DFT results

TaMo₂O₆ [P4₂/mnm] / r2SCAN / total magnetic moment per atom: 0.0 Bohr magnetons per atom
CaAl2Si2-type BaCd₂As₂ / r2SCAN+rVV10 / total magnetic moment per atom: 0.0 Bohr magnetons per atom
Ti₂CoNi [Fm3̄m] / r2SCAN / total magnetic moment per atom: 0.1 Bohr magnetons per atom
Ba₆Y₂In₄O₁₅ [P2/c] / r2SCAN / total magnetic moment per atom: 0.0 Bohr magnetons per atom
Ca2Si5N8 [Cc] / r2SCAN+rVV10 / total magnetic moment per atom: 0.0 Bohr magnetons per atom
CuMg2InS4 [Pmn21] / r2SCAN+rVV10 / total magnetic moment per atom: 0.0 Bohr magnetons per atom
Sc2Pt [Pnma] / r2SCAN / total magnetic moment per atom: 0.0 Bohr magnetons per atom
Bi₂Ge₃Se₆ [R3̄m] / rev-vdW-DF2 / total magnetic moment per atom: 0.0 Bohr magnetons per atom
CaAs2P [P-1] / r2SCAN+rVV10 / total magnetic moment per atom: 0.0 Bohr magnetons per atom
RbZnCl3 [Cmc21] / r2SCAN+rVV10 / total magnetic moment per atom: 0.0 Bohr magnetons per atom
Hf₃BN₂ [Immm] / r2SCAN / total magnetic moment per atom: 0.0 Bohr magnetons per atom
FeCo₂B [Pnma] / r2SCAN / total magnetic moment per atom: 1.4 Bohr magnetons per atom
Li₂S [P6₃/mmc] / r2SCAN / total magnetic moment per atom: 0.0 Bohr magnetons per atom
Ni₇GaAs₂ [I4/mmm] / r2SCAN / total magnetic moment per atom: 0.0 Bohr magnetons per atom
(C₄H₄N₂)(C₂I₂) [P1̄] / r2SCAN+rVV10 / total magnetic moment per atom: 0.0 Bohr magnetons per atom
Sr₄Cr₃O₉ [C2] / r2SCAN+U / total magnetic moment per atom: 0.0 Bohr magnetons per atom
LiSn(PO₄)(OH) [P1̄] / r2SCAN / total magnetic moment per atom: 0.0 Bohr magnetons per atom
HoICl₂ [C2/m] / r2SCAN+rVV10 (remark: 4f moments left out) / total magnetic moment per atom: 0.0 Bohr magnetons per atom
CaMgSi [Pnma] / r2SCAN / total magnetic moment per atom: 0.0 Bohr magnetons per atom
Sr₄CoSbO₈ [Cmmm] / r2SCAN / total magnetic moment per atom: 0.0 Bohr magnetons per atom
Co₂₁Ga₂B₆ [Fm3̄m] / r2SCAN / total magnetic moment per atom: 0.9 Bohr magnetons per atom
BaSr₃SbAsO [I4mm] / r2SCAN / total magnetic moment per atom: 0.0 Bohr magnetons per atom
InS [Pnnm] / r2SCAN / total magnetic moment per atom: 0.0 Bohr magnetons per atom
Tl₂LaBr₅ [Pnma] / r2SCAN / total magnetic moment per atom: 0.0 Bohr magnetons per atom
Rb₂Rh₃Te₆ [C2/m] / rev-vdW-DF2 / total magnetic moment per atom: 0.0 Bohr magnetons per atom
Pb₂WO₅ [C2/m] / r2SCAN+U / total magnetic moment per atom: 0.0 Bohr magnetons per atom
La₃Si₂ [P4/mbm] / PBEsol / total magnetic moment per atom: 0.0 Bohr magnetons per atom
VMnCoGa [P4̄3m] / r2SCAN / total magnetic moment per atom: 0.0 Bohr magnetons per atom; vs measured: VMnCoGa (alloy, Fm-3m): saturation moment per atom 0.0925 μB (5 K, magnetization)
CaP [P6̄2m] / r2SCAN+rVV10 / total magnetic moment per atom: 0.0 Bohr magnetons per atom
Co13Pd3 [Amm2] / r2SCAN / total magnetic moment per atom: 1.6 Bohr magnetons per atom
Mn₂P₅O₁₅ [P2/c] / r2SCAN+U (remark: the magnetic order is undecided) / total magnetic moment per atom: 0.4 Bohr magnetons per atom
CuGa2AsS2 [I-4m2] / r2SCAN+rVV10 / total magnetic moment per atom: 0.0 Bohr magnetons per atom